Calculated properties

Calculations on a sheet of 2H-TaS2 in P63/mmc (3 layers) with r2SCAN+rVV10 yield a WF of 6.12 eV. Experimentally, TaS2 (P63/mmc) has a work function of 5.6 eV.
Calculations on a (101) film of CuO (about 8 Å thick, with Se for the outermost O) with GGA-PBEsol yield a WF of 4.96 eV.
Calculations on the (110) surface of Fe2CoCu in Pmmm (8.3 Å film) with GGA-PBEsol yield a WF of 4.82 eV.
Calculations on the (110) surface of CdO in Fm-3m (6.8 Å film) with GGA-PBEsol yield a WF of 5.08 eV.
With r²SCAN, we obtain for Sc substituting for Ti in a sheet of TiSe2 (25% Sc) (remark: doubtful) a WF of 6.24 eV.
With LDA, we obtain for a sheet of WMoTe4 in Pmn21 (1 layer) a WF of 4.66 eV.
Calculations on Al incorporated on the Ge sublattice (site 3 of 3) in a sheet of GeAs (5.56% Al) with rev-vdW-DF2 yield a WF of 5.30 eV.
With r²SCAN, we obtain for the RuB2(100) surface in Pmmn, orthorhombic (8.6 Å film) a WF of 5.04 eV.